DFT (LDA) gives rhombohedral WV2C2 (R-3m) a formation energy per atom of -0.29 eV/atom.

DD-RSH-CAM predicts that orthorhombic BaMgSe2 (Cmcm) has a calculated band-gap energy of 3.34 eV.

TM gives CaLaAgSeTe2 (Cmcm) a cell volume per atom of 28.5 Å^3/atom.

DFT-PBEsol gives 3R delafossite YCuO2 (under biaxial strain of -2% in the (11-20) plane) (remark: without LO-TO splitting) an ω_max(Γ) of 707 cm-1.

AM05 gives tetragonal YInOSe2 (P4/nmm) a cell volume per atom of 20.8 Å^3/atom.

DFT (r2SCAN) predicts that ScGeTe (P4/nmm) (remark: doubtful: it includes the strain energy of another functional's geometry) has a formation energy per atom of -0.86 eV/atom.

DFT (r2SCAN) gives tetragonal LaRh2Si2N (I4/mmm) a formation energy per atom of -1.27 eV/atom.

DD-r2SCANH predicts that tetragonal scheelite bismuth vanadate (under biaxial strain of -2% in the (001) plane) has a calculated Eg (direct) of 3.571 eV.

MEAM (force field) gives orthorhombic YPd (Cmcm) (+1.2% uniaxial deformation along [010]) (remark: without LO-TO splitting) an ω_max(Γ) of 195 cm-1.

DFT-PBEsol gives tetragonal Si2Sn (P4/nmm) a bulk resistivity × MFP, c direction of 538.7 10⁻¹⁶ Ω m².

AM05 gives Li3Sb (Fm-3m) a cell volume per atom of 17.4 Å^3/atom. Experimentally, Li3Sb (Fm-3m) has a volume of 17.75 Å³/atom (diffraction).

GFN1-xTB (tight binding) predicts that trigonal ordered Sn0.375Ge0.25Si0.375 (P3m1) has a Voigt–Reuss–Hill shear modulus of 18.36 GPa, an E_Hill of 49.96 GPa, a single-crystal elastic constant C11 of 79.83 GPa, a single-crystal elastic constant C12 of 49.77 GPa, a single-crystal elastic constant C13 of 41.76 GPa and a single-crystal elastic constant C33 of 113.1 GPa.